First-principles data

## Ta2WFe in P4/mmm, #123
GGA-PBEsol results
magnetization M: 0.17 μB per atom

## Rb2CuAuC4 in P4/mmm, #123, 2/2 SL
r2SCAN meta-GGA results
median of the energy distribution of optical transitions: 4.915 eV

## Ag3Pt in Pm-3m, #221
vdW-DF-cx results
remark: doubtful: it includes the strain energy of another functional's geometry
enthalpy of formation: 0.02 eV per atom

## Y4Ru2Zn2BC in Pmma, #51, 2/2 SL
HSE06 hybrid DFT results
average DOS within approximately ±0.4 eV of the Fermi level: 0.363 states/eV per atom

## ordered Sn0.5Ge0.5Se2 in I-4, #82, 1/1 SL
HSE06 hybrid DFT results
calculated band-gap energy: 2.37 eV

## MgCdTeSe in P4mm, 2 + 2 superlattice
r2SCAN meta-GGA results
enthalpy of formation: -0.83 eV per atom

## Ti6HfAl in P-6m2, #187, 1/1 SL
GGA-PBEsol results
average DOS within approximately ±0.4 eV of the Fermi level: 1.121 states/eV per atom

## Y3ZrRh4 in P4/mmm
optB88-vdW results
average DOS within approximately ±0.4 eV of the Fermi level: 0.575 states/eV per atom

## LiLa2AuO2S2 in P-4m2
vdW-DF2 results
average electron effective mass: 0.33 mₑ

## CrMnAsP in Pm, #6, 1/1 SL
GGA-PBEsol results
average DOS within approximately ±0.4 eV of the Fermi level: 0.710 states/eV per atom
spin polarization ratio near the Fermi energy: 4.24 %
maximum spin magnetic moment on a single atom: 1.952 Bohr magnetons

## CrW3 in Immm, #71
OFR2 results
calculated band-gap energy: 0.00 eV

## Ti6AlSn in P-3m1, #164, 2/2 SL
HISS+SOC results
calculated band-gap energy: 0.00 eV

## Hf2Zr2C3S in Cmmm, #65, 1/1 SL
mBEEF results
remark: doubtful: it includes the strain energy of another functional's geometry
enthalpy of formation: -1.11 eV per atom

## La2Au2AlInGa4 in Pmm2, #25, 1/1 SL
SCAN+rVV10 results
average DOS within approximately ±0.4 eV of the Fermi level: 0.273 states/eV per atom

## PtCu3 in Pm-3m
GGA-PBEsol results
enthalpy of formation: -0.13 eV per atom
experiment: formation enthalpy -43.19 kJ/mol (powder, direct synthesis calorimetry)

## VCrW6 in Pmmn, 2 + 2 superlattice
AM05 results
remark: doubtful: it includes the strain energy of another functional's geometry
enthalpy of formation: 0.00 eV per atom

## Gd2VAsO8 in Pmma, #51, 2/2 SL
HSE06 hybrid DFT results
calculated band-gap energy: 4.98 eV

## HfSnPb in Amm2, #38, 1/1 SL
DFT-LDA results
calculated band-gap energy: 0.00 eV

## CoNiFe2 in Imm2, #44
GGA-PBEsol results
calculated band-gap energy: 0.00 eV

## VMoGe4 in Cmme, 2 + 2 superlattice
PET-MAD-S 1.6 (machine-learned potential) results
bulk modulus B: 148 GPa

## GdAl2 in Fd-3m
MS1 results
calculated band-gap energy: 0.00 eV

## Ba2SrMgSe4 in P2/m, #10
HSE06 hybrid DFT results
enthalpy of formation: -1.97 eV per atom

## Y3CdN in P4/mmm, #123
r2SCAN meta-GGA results
enthalpy of formation: -0.85 eV per atom

## LiCu2Pd2In in Imm2, 1 + 1 superlattice
PET-MAD-S 1.6 (machine-learned potential) results
atomic volume: 15.3 Å³ per atom

## CoPdB2 in Pmc2_1, #26, 1/1 SL
HSE06 hybrid DFT results
calculated band-gap energy: 0.00 eV

## SbNbO4 in Cmc21
HSE06 hybrid DFT results
calculated band-gap energy: 3.34 eV
experiment: SbNbO4 (Pna21): band gap 3.1 eV (powder, diffuse reflectance)

## GaAlSeS, freestanding sheet
r²SCAN-L results
remark: doubtful
conduction band minimum below the vacuum level: 3.29 eV

## Cu2O3 in Fdd2
MACE-MPA-0+D3(BJ) (machine-learned potential) results
atomic volume: 10.2 Å³ per atom

## LaRu2AsSi in I4mm, #107
optB88-vdW results
average DOS within approximately ±0.4 eV of the Fermi level: 0.425 states/eV per atom

## FrKAu2Te2 in P-3m1, #164
GGA-PBEsol results
bulk modulus B: 32 GPa

## Pd2Pt2NiCu3 in P4mm, 1 + 1 superlattice
SevenNet-0 (machine-learned potential) results
polycrystalline shear modulus in the Voigt-Reuss-Hill approximation: 54.37 GPa
isotropic Young's modulus in the Voigt–Reuss–Hill (VRH) scheme: 148.8 GPa
highest phonon frequency at q = 0 for the cell used in the calculation: 224.8 1/cm
ν (Hill average): 0.368
polycrystalline P-wave velocity: 4.489 km s⁻¹
v_t (polycrystal): 2.051 km s⁻¹

## Zr2NbVC2N2 in Pmm2, #25, 1/1 SL
r2SCAN meta-GGA results
V–neighbour distance averaged over the 6 closest atoms: 2.206 Å